DFT results

Calculations on an In-for-Sn substitution (InSn) in zinc-blende Sn0.5Ge0.5 (dopant: In, 6.25%) with r²SCAN yield a lattice constant a of 6.126 Å, a mean distance from the doped site to its 4 nearest neighbours of 2.632 Å and a change in volume per atom of -0.068 %.

With revPBE, we obtain for BaIn4Si3 in P4/mmm a density of states within about 0.4 eV of the Fermi level of 0.482 states/eV per atom.

With PBE+D3(BJ), we obtain for a neutral Li-on-In antisite in LiInO2 in P4/nmm (under +1.5% of biaxial strain in the (001) plane (on the ordered crystal's own axes), 32-atom cell, from the pure elements) (remark: doubtful) a defect formation energy of 2.41 eV.

Calculations on Co4Fe in Immm with MEAM (force field) yield a lowest optical phonon at the zone centre (negative if imaginary) of 92.11 cm⁻¹.

Calculations on the (100) D022 Pd3V surface (3.8 Å slab) with PBE+rVV10L (remark: doubtful: it includes the strain energy of another functional's geometry) yield a surface energy of 2.03 J/m2.

Calculations on InCa in I4/mmm with GGA-PBEsol yield a lattice constant a of 7.252 Å, a lattice constant c of 8.308 Å, a density of 4.710 g/cm³, a mean distance to the nearest neighbour of 3.246 Å and a mean distance from Ca to its 12 nearest neighbours of 3.422 Å.

With PBE+D3(BJ), we obtain for an atomically thin sheet of ordered BiSbSe1.5Te1.5 in C2/m (1 monolayer) a mean distance to the nearest neighbour of 2.897 Å, a height between the outermost atoms of 7.273 Å, a lattice constant a of 4.179 Å and a lattice constant b of 7.243 Å.

Calculations on an atomically thin sheet of TaS2 with r²SCAN yield a mean in-plane Young's modulus of the sheet of 112.6 N/m.

Calculations on AlGa2N2P in Cm with MACE-MPA-0 (machine-learned potential) yield an energy of formation of -0.51 eV/atom.

Calculations on MnP-type NiGe with GGA-PBE yield a volume of 14.0 Å³/atom. Experiment gives it a volume of 13.40 Å³/atom (diffraction).

With GGA-PBEsol, we obtain for Ru2GaAl in P4/mmm a bulk modulus of 226 GPa.

With HSE06@PBE, we obtain for the (10-10) AlN surface (10.8 Å slab) an electron affinity of 2.69 eV. Experimentally, AlN (wurtzite, P63mc) has an electron affinity of 1.9 eV (298 K).

Calculations on the (010) InTe surface in C2/m (8.9 Å slab) with HSEsol yield an electron affinity of 4.36 eV.

Calculations on the (11-20) GaSe surface in P63/mmc (7.7 Å slab) with GGA-PBE (remark: doubtful: the cells may differ in a second way, such as a distortion that only some of them made, so their differences needn't come from the stated change) yield an ionization energy of 4.97 eV. Experiment gives GaSe (phase not stated) an ionisation energy of 5.4 eV.

Calculations on the (010) AlGaNP surface in Cm (8.7 Å slab) with GGA-PBEsol yield an electron affinity of 4.02 eV.

With GGA-PBE, we obtain for a neutral native Hf interstitial (Hf_i) in ordered Hf0.5Zr0.5O2 in I41/a (24 atoms per supercell, pure elements as reference) a defect formation energy of 3.36 eV.

With r²SCAN, we obtain for GaScGeSiO7 in P1 a volume of 11.3 Å³/atom.

With optB88-vdW, we obtain for ordered Zr0.5Ti0.5Si in Pmc21 (remark: doubtful: it includes the strain energy of another functional's geometry) an energy of formation of -0.74 eV/atom.

Calculations on the (001) surface of Fe in Fm-3m (5.1 Å film) with GGA-PBEsol (remark: doubtful) yield a surface energy of 3.91 J/m2. Experimentally, Fe (phase not stated) has a mean surface energy of 1.95 J/m² (solid-vapor surface).

Calculations on HgNa2SI in P4/mmm with r²SCAN yield an energy of formation of -0.98 eV/atom.

With rev-vdW-DF2, we obtain for a neutral Te vacancy (site 3 of 3) in PbZrTe3 in R3m (35-atom cell) a density of states within about 0.4 eV of the Fermi level of 0.336 states/eV per atom.

Calculations on the (010) InAl5P3As3 surface in Cm (12.0 Å slab) with DFT-LDA yield an electron affinity of 4.43 eV.

Calculations on a Br-for-S substitution (BrS) in CrCsS2 in R-3m (sublattice concentration 1/14) with vdW-DF-cx yield a net spin moment of the cell of 22 μB and a largest spin moment on one atom of 3.356 μB.

Calculations on the (100) matlockite-type SrFBr surface (10.5 Å slab) with GGA-PBEsol yield an electron affinity of 1.56 eV.

With GGA-PBE, we obtain for lautite (CuAsS) a density of states within about 0.4 eV of the Fermi level of 0.102 states/eV per atom.

With PET-OMAD-S (machine-learned potential), we obtain for the (11-20) surface of Li3InGa in R3m (9.0 Å film) a surface energy of 0.69 J/m2.

With GGA-PBEsol, we obtain for the (11-20) theta-TaN surface in P-6m2 (8.8 Å slab) a work function of 4.52 eV. Experiment gives TaN (phase not stated) a work function of 4.3 eV (film, approximate, gate metal).

With GGA-PBEsol, we obtain for the (100) FeNi3 surface in I4/mmm (7.0 Å slab) a mean distance to the nearest neighbour of 2.411 Å, a distance between the film's outermost nuclei of 5.152 Å and a shortest distance between two atoms of 2.403 Å.

Calculations on NbWCN in Pmma with GGA-PBE yield a density of states within about 0.4 eV of the Fermi level of 0.248 states/eV per atom.

Calculations on Sn5CdO6 in Pmm2 with r²SCAN+D3(BJ) yield a density of states within about 0.4 eV of the Fermi level of 0.109 states/eV per atom.

Calculations on Mn substituting for Pt in Pt in Fm-3m (1 in 27) with GGA-PBE yield a net spin moment of the cell of 5.024 μB and a largest spin moment on one atom of 3.737 μB.

With GGA-PBE, we obtain for the (001) SnCdLa2O6 surface in P21/c (6.0 Å slab) an electron affinity of 3.13 eV.